| compound | space group | theory | result | lab value |
|---|---|---|---|---|
| tetragonal Au₄Fe | I4/mmm | r2SCAN+SOC | magnetic anisotropy energy density 0.82 MJ/m³; E_MAE 0.42 meV per magnetic atom; μ₀H_a 4.6 T; dimensionless magnetic hardness (κ) 2.28; upper limit of the energy product 40 kJ/m³; spin magnetisation 0.45 T | Au4Fe (alloy, Fm-3m): saturation moment per atom = 0.52 μB (saturation magnetisation at 5 K) |
| orthorhombic BCFe₂Zr | Cmcm | r2SCAN+SOC | magnetic anisotropy energy density 0.67 MJ/m³; E_MAE 0.11 meV per magnetic atom | - |